First-principles data

## AlS2 (space group P-1, no. 2), cell parameters taken from GaS2
HSE06+D3 results
calculated VBM–CBM gap: 2.50 eV

## POI3 (space group Pmn21), +0.5% uniaxial strain along [001]
HSE06+D3 results
remark: doubtful: the cell may not be fully relaxed
calculated VBM–CBM gap: 3.19 eV

## tin carbide (SnC) (space group P2_1/m, no. 11), external pressure of 2.5 GPa
HSE06 hybrid DFT results
calculated VBM–CBM gap: 0.00 eV

## Sc2In3AlN6 (space group P3m1, no. 156), ε_biax = +1.2% in the (0001) plane
HSE06 hybrid DFT results
calculated VBM–CBM gap: 2.22 eV

## Sc3RuGa2Zn3 (space group P-62m)
r2SCAN meta-GGA results
calculated VBM–CBM gap: 0.00 eV

## Ag2F3 (space group P4/mmm, no. 123)
SCAN results
calculated VBM–CBM gap: 0.00 eV

## Zr3Pt4Sb2As2 (space group I-42m, no. 121)
HSE06 hybrid DFT results
calculated VBM–CBM gap: 1.01 eV

## Ca2FeMoO6 (space group I4/m), on the lattice of Sr2FeMoO6
DFT (PBEsol) results
calculated VBM–CBM gap: 0.00 eV

## BeZnSi2P4 (space group Aem2, no. 39)
sX-LDA results
calculated VBM–CBM gap: 0.32 eV

## Ta2Co3NiSi4 (space group P-4m2, no. 115)
r2SCAN meta-GGA results
calculated VBM–CBM gap: 0.00 eV

## CaLiAs (space group P-6m2)
HSE12s results
calculated VBM–CBM gap: 0.70 eV

## Ba2TeSe (space group P4/mmm)
HSE06 hybrid DFT results
calculated VBM–CBM gap: 1.68 eV

## Pd4Sn2BiSb (space group F222, no. 22)
r2SCAN meta-GGA results
calculated VBM–CBM gap: 0.00 eV

## CsRbBrI (space group P4/mmm, no. 123)
GW (G₀W₀@PBE) results
calculated VBM–CBM gap: 6.01 eV

## Ni3Sb (space group P63/mmc)
HSE06 hybrid DFT results
calculated VBM–CBM gap: 0.00 eV

## MgCu2-type lanthanum dialuminide
HSE06 hybrid DFT results
calculated VBM–CBM gap: 0.00 eV
experiment: band gap = 0 eV (a metal, no gap)

## IrRhCoCu (space group P3m1, no. 156), parallel (FM) spin order
DFT-LDA results
calculated VBM–CBM gap: 0.00 eV

## Mn2C (space group Pnnm, no. 58), uniaxial [010] strain of +1.6%
PBEsol+DMFT results
calculated VBM–CBM gap: 0.00 eV

## LaFe2Ge (space group P6_3/mmc, no. 194)
r2SCAN meta-GGA results
calculated VBM–CBM gap: 0.00 eV

## K2Al2S3Te (space group C2, no. 5)
N12-SX results
calculated VBM–CBM gap: 4.32 eV

## Au7Ag2In2 (space group C2/m), +1% uniaxial strain along [001], other dimensions held
TM results
calculated VBM–CBM gap: 0.00 eV

## Y6NiGe2 (space group P-62m, no. 189), under biaxial strain of +2% in the (10-10) plane, other dimensions fixed
r2SCAN meta-GGA results
calculated VBM–CBM gap: 0.00 eV

## TiSe2 (space group P63/mmc)
HSE06+D3(BJ) results
remark: doubtful
calculated VBM–CBM gap: 0.28 eV
experiment: TiSe2 (1T, normal state (1x1x1), P-3m1): band gap = 0.08 eV (300 K, ARPES)

## YPd4Cu2Si (space group R-3m, no. 166), ε_biax = -1.5% in the (0001) plane
r2SCAN+D3(BJ)-ATM+SOC results
calculated VBM–CBM gap: 0.00 eV

## Na2ScTiS4 (space group P2/m, no. 10)
r2SCAN meta-GGA results
calculated VBM–CBM gap: 0.00 eV

## Ba6SnO8 (space group Fm-3m, no. 225)
DFT-LDA results
calculated VBM–CBM gap: 1.35 eV

## FeGeO2 (space group P4/nmm, no. 129), cell parameters taken from SnGeO2
r2SCAN+rVV10 results
calculated VBM–CBM gap: 0.23 eV

## KCuBi2O2Se2 (space group P-4m2), on the lattice of AgCuBi2O2Se2
LAK results
calculated VBM–CBM gap: 1.12 eV

## CBrN (space group P4/nmm, no. 129)
HSE06+D3 results
calculated VBM–CBM gap: 6.55 eV

## AgZnGaS3 (space group Cm, no. 8), ε_biax = +1% in the (001) plane
HSE06 hybrid DFT results
calculated VBM–CBM gap: 1.89 eV

## Zr2PtNiSi4 (space group Cmc2_1, no. 36), ordering with Cmc21 symmetry, 100% of pairs unlike
r2SCAN meta-GGA results
calculated VBM–CBM gap: 0.00 eV

## Rb2LiAuH6 (space group I4/mmm, no. 139), uniaxial [100] strain of -0.5%
GLLB-SC results
calculated VBM–CBM gap: 5.14 eV